Formula	Space group	System	Functional	Remark	Highest-frequency Γ mode without LO–TO splitting [cm-1]	experiment
β-AlPt	-	+0.75% (001) biaxial strain	MEAM (force field)	without LO-TO splitting	351	-
monoclinic ordered Ge0.125Si0.875	Pm	ε = +2.4% along [001], all other strain components zero	r2SCAN	without LO-TO splitting	498	-
orthorhombic BVO4	Cmmm	-	SevenNet-0 (machine-learned potential)	without LO-TO splitting	938	-
C40 CrSi2	-	-2.25% (0001) biaxial strain	PBE	without LO-TO splitting	484	CrSi2 (P6222): highest zone-centre phonon = 456 cm⁻¹ (the highest Raman-active mode, at 295 K, by Raman spectroscopy, on a single crystal)
tetragonal TiZr2HfSe8	I-42m	-	PBEsol	without LO-TO splitting	281	-
Bi2Te2Se	-	sheet, +0.8% biaxial strain in its plane	PBEsol	without LO-TO splitting	156	-
orthorhombic ordered Si0.5Ge0.5	Pmna	-1% (001) biaxial strain	PET-MAD-S 1.6 (machine-learned potential)	without LO-TO splitting	494	Si0.5Ge0.5 (diamond-type random alloy, Fd-3m): highest zone-centre phonon = 490 cm⁻¹ (film, 300 K, Raman scattering)
tetragonal rutile SnO2	-	[001] axis strained uniaxially by -1%	SevenNet-l3i5+D3(BJ) (machine-learned potential)	without LO-TO splitting	746	unstrained SnO2 (rutile, P42/mnm): highest zone-centre phonon = 776 cm⁻¹ (single crystal, B2g, Raman)
Sn3SiC4	P-43m	-0.75% biaxial strain in the (001) plane	PBEsol	without LO-TO splitting	700	-
monoclinic Sb2STe2	Cm	-	SevenNet-0+D3(BJ) (machine-learned potential)	without LO-TO splitting	255	-
trigonal In3P2As	P3m1	-0.75% (0001) biaxial strain	PET-OMat-S+D3(BJ) (machine-learned potential)	without LO-TO splitting	324	-
trigonal ZnGeN2	P3m1	same cell size and shape as ZnSiN2	LDA	without LO-TO splitting	865	unstrained ZnGeN2 (Pna21): highest zone-centre phonon = 785.9 cm⁻¹ (single crystal, polarized micro-Raman)
monoclinic TiZrHf2S8	P2/m	ε = +4.5% along [010], all other strain components zero	PET-OMat-S+D3(BJ) (machine-learned potential)	without LO-TO splitting	339	-
hexagonal MoTiN2	P63/mmc	-	r2SCAN	without LO-TO splitting	597	-
marcasite-type RuAs2	-	-	r2SCAN	without LO-TO splitting	303	-
willemite-II Si3N4	-	6 GPa	PBEsol	without LO-TO splitting	947	Si3N4 (beta, P63/m) at ambient pressure: highest zone-centre phonon = 1045 cm⁻¹ (ceramic, 300 K, micro-Raman)
Zn3SeTe2	P3m1	-	PET-OMAD-S (machine-learned potential)	without LO-TO splitting	215	-
Sn5C3Ge2	R3m	-	PET-OMAD-S (machine-learned potential)	without LO-TO splitting	609	-
CsCl-type AlIr	-	-	rev-vdW-DF2	without LO-TO splitting	283	-
trigonal SnTiSi2O8	P3	-	SevenNet-0 (machine-learned potential)	without LO-TO splitting	1143	-
tetragonal CdMgSi	I-4m2	-	SevenNet-0 (machine-learned potential)	without LO-TO splitting	293	-
monoclinic PtCoFe	C2/m	-	MACE-MPA-0 (machine-learned potential)	without LO-TO splitting	223	-
Zn2Cl3Br	P3m1	-	LDA	without LO-TO splitting	288	-
tetragonal SnPbLa2O6	I4/m	-	MACE-MPA-0 (machine-learned potential)	without LO-TO splitting	670	-